DFT results

Q: What does WC give for the Ti-Nb-W-Ru compound TiNbWRu3 (P4mm)?
A: The mean density of states in a window of roughly ±0.2 eV centred on EF is 0.894 states/eV per atom.

Q: What does r2SCANh give for yttrium molybdenum oxide (Y2MoO6) (Ccce)?
A: The theoretical energy band gap is 3.4 eV.

Q: What does HSE06 give for the Ca-Bi compound Ca3Bi2 (R-3c)?
A: The theoretical direct band gap is 1.303 eV.

Q: What does r2SCAN-L give for NbPt2 (Fd-3m)?
A: The formation energy per atom is -0.2 eV/atom.

Q: What does PET-MAD-S 1.6+D3(BJ) (machine-learned potential) give for C6H8B2O4 (P-1) (+2.4% biaxial strain in the (010) plane)?
A: The atomic volume is 9 A^3/atom.
As measured, unstrained C6H8B2O4 (P-1) has a volume of 9.30 Å³/atom (293 K, diffraction).

Task: estimate the OFR2 result for Sc5Ag4Cd (P4/mmm).
Answer: formation energy per atom -0.3 eV/atom

Q: What does r2SCAN-L give for Hg2Ge2Sb3P (C2) (remark: doubtful: it includes the strain energy of another functional's geometry)?
A: The formation energy per atom is 0.1 eV/atom.

Q: What does PBEsol give for neptunium rhodium germanide (NpRh2Ge2) (I4/mmm) (+3% uniaxial strain along [001])?
A: The mean density of states in a window of roughly ±0.2 eV centred on EF is 1.745 states/eV per atom, the spin polarization near the Fermi level is 73.46 %, the maximum atom-resolved spin moment is 3.650 μ_B, the strain energy per atom is 7.959 meV per atom and the uniaxial normal stress (compression negative) is 4.993 GPa.

Task: estimate the PBEsol result for barium zinc tungsten oxide (Ba2ZnWO6) (Fm-3m) (remark: without LO-TO splitting).
Answer: top zone-centre optical mode 810 cm⁻¹
In experiments on Ba2ZnWO6 (Fm-3m), the highest zone-centre phonon is 822 cm⁻¹ (powder, Raman).

Q: What does revPBE0 give for C2N4O4Se3 (C2/c)?
A: The theoretical direct band gap is 2.590 eV.

Q: What does rVV10 give for C10H4O2S4 (P-1)?
A: The effective mass of electrons is 2.43 m₀.

Q: What does PBEsol give for cesium lanthanum cadmium selenide (CsLaCdSe3) (Cmcm)?
A: The formation energy per atom is -1.4 eV/atom.